Computed values

Compound	Symmetry	System	Theory	Remark	Atomic volume [Å^3/atom]	experimental value
PtGe	P6_3/mmc	-	PET-OMat-S (machine-learned potential)	-	18	PtGe (Pnma): volume = 16.14 Å³/atom (diffraction)
MoSTe	P3m1	-	rev-vdW-DF2	-	21	-
Li2Ga2O3Te	C2	-	hybrid DFT (HSE06)	-	17	-
Hg4STe3	P-43m	-	Stillinger-Weber (force field)	-	31	-
HfTiO4	P-4m2	-	SevenNet-l3i5 (machine-learned potential)	-	11	-
Zn2SiO4-V	Imma	-1.2% biaxial strain in the (100) plane	PET-MAD-S 1.6 (machine-learned potential)	-	10	unstrained Zn2SiO4 (Imma): volume = 9.90 Å³/atom (diffraction)
KAlZr2O6	Pmmm	-	DFT-PBEsol	-	14	-
Mo6SnSi	P4/mmm	-	DFT-PBEsol	-	15	-
BaMn2Ge2	I4/mmm	ferromagnetic	vdW-DF2	-	23	-
Sn4S6SeTe	P3m1	-	rev-vdW-DF2	-	24	-
CuAuLi8	I4_1/a	(001) plane strained biaxially by -1%	hybrid DFT (HSE06)	-	16	-
SnGe3Te4	Pmmm	-	DFT-PBEsol	-	27	-
Rb3RhH6	Fm-3m	at a pressure of 6 GPa	PET-MAD-S 1.6 (machine-learned potential)	-	14	-
Ta2Mo5	C2/m	-	DFT-PBEsol	-	16	-
Pd5PbSb	P4/mmm	-	PET-OMAD-S (machine-learned potential)	-	17	-
Rh4Zn3Sn	I4/mmm	-	hybrid DFT (HSE06)	-	14	-
C5H4N2S2	P2_1/m	-	r2SCAN+D3(BJ)-ATM	-	12	-
Sr6AlGaO2	I4/mmm	-	BEEF-vdW	-	28	-
Sr2LaWO6	C2/m	+0.5% biaxial strain in the (001) plane	DFT-PBEsol	-	15	-
Pt2PdMn3	P3m1	-	SevenNet-l3i5 (machine-learned potential)	not the ground state	15	-
NOBr	Pnma	-	rVV10	-	20	-
Ca3Ag2Al	P4/mmm	-	DFT (LDA)	-	23	-
LaPdAuSn2	P4/nmm	+0.75% uniaxial strain parallel to [110]	DFT (r2SCAN)	-	24	-
GaIn5As3Sb3	Pmm2	-	DFT (r2SCAN)	-	31	-
TcCuF6	R-3	(0001) plane strained biaxially by +1.5%	SevenNet-0 (machine-learned potential)	-	14	-
Li3NbO4	C2/m	-	AM05	-	9	volume = 9.48 Å³/atom (300 K, diffraction)
CsZnCoH6	P312	-	DFT-PBEsol	-	12	-
ZnBe4S2Se3	I-4m2	-	DFT (r2SCAN)	-	17	-
C18H8N4O2	C2/m	at a pressure of 1.5 GPa	SevenNet-0+D3(BJ) (machine-learned potential)	doubtful: it relaxed to a cell whose proportions differ from the given one's by over 8%	9	C18H8N4O2 (C2/m) at ambient pressure: volume = 10.04 Å³/atom (296 K, diffraction)
BaSrPbF6	Imm2	-1% uniaxial strain along [100]	PET-OMat-S (machine-learned potential)	-	18	-
GaAlSe3	Cmc21	+1% uniaxial strain along [001]	r2SCAN+D3(BJ)	-	23	-
NbSi	Cmmm	-	DFT (r2SCAN)	-	16	-